Computed values

AlB3P4 [#44] was studied in r2SCAN+D3(BJ), where its E_form equals 0.0 eV per atom. Within GFN1-xTB (tight binding), Ga4P2AsSb [#38] (-1.5% strain applied along the [100] axis) is found to have a volume of 24 A^3/atom. Within GFN1-xTB (tight binding), 15R-SiC [R3m] (-1.2% biaxial strain in the (0001) plane) is found to have a volume of 11 A^3/atom. In the lab, unstrained SiC (P3m1) shows a volume of 10.33 Å³/atom (diffraction). Within PET-OMAD-S (machine-learned potential), CdPb2Cl6 [#139] (remark: without LO-TO splitting) is found to have an ω_max(Γ) of 263 1/cm.